compound  space group  case  method  remark  result  experiment
Ga2O3  #194  -  EV93  -  theoretical direct gap Eg,dir 2.648 eV  Ga2O3 (β, C2/m): smallest direct gap = 4.9 eV (ARPES)
SrPtZn2Ga  #44  -  DFT (PBEsol)  -  ρ(300 K) 23.2 μΩ cm  -
GaIn3As4  P-3m1  +4.5% shear strain between [1-100] and [0001]  v2-sregTM  doubtful  density of states N(E) averaged over approximately EF ± 0.2 eV 0.394 states/eV per atom  -
CdSiPAs  #24  -  DFT (PBEsol)  -  formation energy per atom -0.14 eV atom⁻¹  -
Sc3MoSn2N2  #156  -  MS2  -  volume 16.1 A^3/atom  -
ordered ZnSn0.75Ge0.25N2  #1  -  hybrid DFT (HSE06)  -  lowest zone-centre optic mode frequency (negative when imaginary) 108.8 cm-1  -
Ti2N2S  #139  -  hybrid DFT (HSE06)  -  elastic Debye temperature θD 487.6 K  -
ordered Mg0.25Zn0.75O  #65  -2.4% uniaxial strain along [100], other dimensions held  PBE0  -  theoretical band gap 3.99 eV  Mg0.25Zn0.75O (alloy, P63mc): band gap = 3.83 eV (film, optical absorption)